| Formula | Space group | Case | observed | Theory | Remark | E_form [eV per atom] |
|---|---|---|---|---|---|---|
| Lu₆GaAlC₂ | P4/mmm, no. 123 | - | - | DFT-PBEsol | - | -0.51 |
| Zr₂PbSiO₈ | I4̄, no. 82 | - | - | MACE-MPA-0+D3(BJ) (machine-learned potential) | - | -2.76 |
| β-Sn3N4 | P63/m | started as P63/m | - | r2SCAN+D3(BJ)+SOC | - | 0.17 |
| NaLiSi₂ | Imm2, no. 44 | - | - | DFT (LDA) | doubtful: it includes the strain energy of another functional's geometry | 0.30 |
| TaVC2 | P3m1 | - | - | DFT-r2SCAN | doubtful | -0.16 |
| Na₂Mn₃NbO₈ | R3̄m, no. 166 | - | - | WC | not the ground state; doubtful: it includes the strain energy of another functional's geometry | -1.99 |
| NbSSe | P6̄m2, no. 187 | ordered, space group P6̄m2, 5% unlike pairs | - | PET-OMat-S (machine-learned potential) | doubtful: it includes the strain energy of another functional's geometry | -0.90 |
| W₂S₃Se | P6̄m2, no. 187 | ordered, space group P6̄m2, 15% unlike pairs | - | DFT (LDA) | doubtful: it includes the strain energy of another functional's geometry | -0.92 |
| PtNi₃SiGe₃ | Pm, no. 6 | - | - | MS2 | doubtful: it includes the strain energy of another functional's geometry | -0.40 |
| TiNbH₄ | R3̄m, no. 166 | - | - | DFT-PBEsol | - | -0.47 |
| pyrite-type PdS2 | Pa-3 | - | PdS2 (Pbca): formation enthalpy = -81 kJ/mol (298 K, thermochemical tables) | DFT-PBE | - | -0.20 |
| GeAl | Cmmm, no. 65 | - | - | PET-OMAD-S (machine-learned potential) | - | 0.15 |
| MgPbS₂ | P4/mmm, no. 123 | - | - | DFT-r2SCAN | - | -0.98 |
| MnCoNi6 | Pmm2 | - | - | DFT-PBE | doubtful: it includes the strain energy of another functional's geometry | -0.02 |
| Pb2HfTaO6 | Fm-3m | - | - | DFT-PBE | doubtful: it includes the strain energy of another functional's geometry | -2.26 |
| GaAlSe₃ | C2/m, no. 12 | - | - | AM05 | doubtful: it includes the strain energy of another functional's geometry | -0.62 |
| AgPbN | P6₃mc, no. 186 | - | - | SCAN | doubtful: it includes the strain energy of another functional's geometry | 0.70 |
| Hf2Ti5N7 | Immm | - | - | PET-OMAD-S (machine-learned potential) | - | -1.93 |
| Ba₂NbSnO₆ | P4/mmm, no. 123 | - | - | DFT-r2SCAN | doubtful: it includes the strain energy of another functional's geometry | -2.74 |
| PdRuGe | P6₃/mmc, no. 194 | - | - | MACE-MPA-0 (machine-learned potential) | - | -0.13 |
| Sn₅Ge₄C | R3m, no. 160 | - | - | DFT-PBEsol | - | 0.34 |
| SrAg2Ga | R-3m | - | - | PET-OMat-S (machine-learned potential) | - | -0.28 |
| AuCuFe₂Bi₂ | P4̄m2, no. 115 | - | - | MACE-MPA-0 (machine-learned potential) | doubtful: it relaxed to a cell whose proportions differ from the given one's by over 8% | 0.30 |
| SnSi₄C₅ | P3m1, no. 156 | - | - | rSCAN | doubtful: it includes the strain energy of another functional's geometry | 0.00 |
| SrTiNi2Sb2 | R3m | - | - | DFT-PBEsol | doubtful: it includes the strain energy of another functional's geometry | -0.60 |
| Pb3STe2 | Cmmm | - | - | PET-OMat-S (machine-learned potential) | - | -0.41 |
| Hf2Zr2NbN5 | R-3m | - | - | PET-OMat-S (machine-learned potential) | - | -1.66 |
| FeRh₂Ni | P6̄m2, no. 187 | - | - | DFT-PBE | doubtful | 0.09 |
| Fe2CS | Pmc21 | - | - | DFT-PBE | doubtful: it includes the strain energy of another functional's geometry | 0.11 |
| MoGeHf | I4mm | - | - | DFT-PBE | - | -0.27 |
| ZrS₂ | Fd3̄m, no. 227 | - | ZrS2 (α, P-3m1): formation enthalpy = -577.39 kJ/mol, or -1.9948 eV/atom (298 K) | DFT-PBEsol | - | -1.57 |
| Sc₂BiAlO₆ | P6̄m2, no. 187 | - | - | DFT-PBEsol | - | -2.63 |